DFT results

We ran TASK on the rubidium scandium telluride RbScTe2 (R-3m, no. 166) and found that its conduction-band effective mass is 0.81 m_0.
We ran DFT-LDA on Sn2S3 (C2/m) and found that its density of states within about 0.4 eV of the Fermi energy is 0.334 states/eV per atom.
When AgBS2 (C2/c, no. 15) (biaxially strained by -2% in the (001) plane) is calculated with rVV10, the strain energy is 4.548 meV atom⁻¹ and the average in-plane stress (σxx + σyy)/2 (tensile > 0) is -1.877 GPa.
When Ti2VC2Si (P-6m2) is calculated with PET-MAD-S 1.6 (machine-learned potential), the lowest ω_opt(Γ) (< 0 if imaginary) is 97.61 cm⁻¹.
When Ge3Si2 (R-3m) (+4.5% biaxial strain in the (0001) plane) is calculated with CAM-B3LYP, the volume per atom is 23 Å3/atom.
We ran DFT (PBEsol) on Ta2RuNiSn2 (I-42d) and found that its elastic stiffness coefficient c13 is 120.8 GPa, its elastic stiffness coefficient c33 is 279.0 GPa, its elastic stiffness coefficient c44 is 76.85 GPa, its isotropic Poisson ratio (VRH) is 0.305, its polycrystalline longitudinal elastic wave velocity vl is 4.930 km/s and its polycrystalline shear wave velocity is 2.609 km/s.
We ran PET-MAD-S 1.6+D3(BJ) (machine-learned potential) on ordered Mg0.75Zn0.25O (R-3m, no. 166) (uniaxial [1-100] strain of -1.6%) and found that its strain energy is 2.192 meV atom⁻¹ and its applied uniaxial stress (σ > 0 for tension) is -4.909 GPa.
We ran rev-vdW-DF2 on the magnesium titanium carbide MgTi2C (R3m, no. 160) and found that its volume per atom is 15 Å3/atom.
We ran HSE12 on Ag2Al2SSe3 (C2) (+1.2% uniaxial strain along [100]) and found that its calculated VBM–CBM gap is 2.8 eV.
We ran PET-OMAD-S (machine-learned potential) on NiAs-type SnPt (biaxially strained by -0.8% in the (11-20) plane) and found that its strain energy is 1.517 meV atom⁻¹ and its average in-plane stress (σxx + σyy)/2 (tensile > 0) is -1.532 GPa.
We ran mBJ on SrCs2Ge2Se2S2 (C2/m, no. 12) and found that its conduction-band effective mass is 0.42 m_0.
When ordered Mg0.75Cd0.25As2 (C222, no. 21) is calculated with r2SCAN meta-GGA, the E_form is -0.4 eV atom⁻¹.
When Hg2CuBS4 (I-4, no. 82) is calculated with r2SCAN+SOC, the conduction-band effective mass is 0.10 m_0.
We ran r2SCAN meta-GGA on Sr3SiO (Imma) and found that its conduction-band effective mass is 0.13 m_0.
When wurtzite-derived BeSiN2 (biaxially strained by -1.6% in the (001) plane) is calculated with PET-OMat-S (machine-learned potential), the volume per atom is 8 Å3/atom. Experiment gives unstrained BeSiN2 (Pna21) a volume of 8.36 Å³/atom (diffraction).
When Tl2Al2SSe3 (P3m1, no. 156) is calculated with r2SCAN meta-GGA, the cell length a is 3.724 Å, the unit-cell edge length c is 15.38 Å, the crystal density is 6.579 g/cm³, the mean nearest-neighbour (NN) spacing is 2.722 Å, the smallest first-neighbour distance of selenium is 2.565 Å and the d_max from Se to its first coordination shell is 2.572 Å.
When the cobalt boride CoB (Pnma, no. 62) is calculated with RPA@r2SCAN, the E_form is -0.2 eV atom⁻¹.
We ran DFT (PBEsol) on Al2AgO3Br (Cm, no. 8) and found that its lowest ω_opt(Γ) (< 0 if imaginary) is 32.89 cm⁻¹.
When Ir3Ni intermetallic (R-3m, no. 166) is calculated with HSE06 hybrid DFT, the net magnetic moment μ is 0.3 μ_B/atom.
We ran HSE06 hybrid DFT on PtCaAsN (P4/nmm, no. 129) and found that its volume per atom is 17 Å3/atom.
We ran r2SCAN meta-GGA on MgScAg2 (Fm-3m) (on the lattice of MgScCu2) and found that its density of states within about 0.2 eV of the Fermi energy is 0.513 states/eV per atom, its avg. Fermi velocity vF is 6.203 10⁵ m/s, its polarization-averaged intraband plasma energy is 5.879 eV and its orientationally averaged ρλ figure of merit is 9.677 10⁻¹⁶ Ω m².
We ran PBEsol+D3(BJ) on Rb4HIBr2 (P2/m, no. 10) (remark: doubtful) and found that its harmonic mean of the directional hole effective masses is 5.995 m_0.
We ran DFT (PBEsol) on Ni4Zn3Al intermetallic (I4/mmm, no. 139) (7.5 GPa) and found that its density of states within about 0.2 eV of the Fermi energy is 0.339 states/eV per atom.
When Tl2PbSe2O8 (R-3m, no. 166) is calculated with HSE06 hybrid DFT, the calculated minimum direct band gap is 5.093 eV.